| Formula | Space group | Case | Functional | Remark | Result | observed |
|---|---|---|---|---|---|---|
| CsYCdSe3 | Cmcm | - | BLYP | - | cell length a 4.395 angstrom; unit-cell edge length b 16.826 angstrom; c 11.485 angstrom | a = 4.239, b = 15.819, c = 11.064 Å (153 K, diffraction, on the paper's own axes) |
| AgTi₂ | I4/mmm, tetragonal | - | r2SCAN+D3 | - | cell length a 2.913 angstrom; c 11.811 angstrom | a = 2.96, c = 11.85 Å (MoSi2 type (C11b), converted to the accepted unit cell) |
| HgCs₂Se₂ | Pbam, orthorhombic | - | vdW-DF2 | - | formation energy from the elements -0.92 eV/atom | - |
| SnGaKSe₄ | I222, orthorhombic | geometry from r2SCAN plus rVV10 nonlocal correlation | DD-RSH-CAM with spin-orbit coupling | - | calculated direct band gap 3.36 eV | SnGaKSe4 (γ, cubic, Pa-3): band gap = 2.1 eV |
| La2Zr2O7 | Fd-3m | - | r2SCANh | - | calculated direct band gap 5.45 eV | - |
| Nd₂Te₃ | Pnma, orthorhombic | - | HSE06+D3 | - | volume per atom 30.8 Å^3/atom | volume = 31.72 Å³/atom (153 K, diffraction) |
| Sn₂Mn | I4/mcm, tetragonal | - | HSE06+D3 | in its own antiferromagnetic order | net spin moment 0.00 Bohr magnetons per atom | - |
| Mn2ZnAs2 | P-3m1 | - | r2SCAN0 | - | volume per atom 20.4 Å^3/atom | volume = 19.13 Å³/atom (diffraction) |
| pyrite FeS₂ | - | - | r2SCAN+D3 | - | second-order elastic constant C33 426 GPa; second-order elastic constant C44 126 GPa; second-order elastic constant C66 126 GPa | C44 = 105.2 GPa (pyrite, single crystal, 298 K) |
| CuHgSe₂O₆ | P2₁/c, monoclinic | - | r²SCAN | - | cell length a 7.562 angstrom; unit-cell edge length b 10.492 angstrom; c 7.495 angstrom; angle β between lattice vectors a and c 94.67 degrees | - |
| Al₃Pd₂Sm | P6/mmm, hexagonal | - | HSE06 | - | formation energy from the elements -0.98 eV/atom | - |
| ZrSiS | P4/nmm | - | revTPSS | - | sound velocity, longitudinal 7.32 km/s; transverse sound speed cT 4.42 km/s; Debye temp. 565 K | - |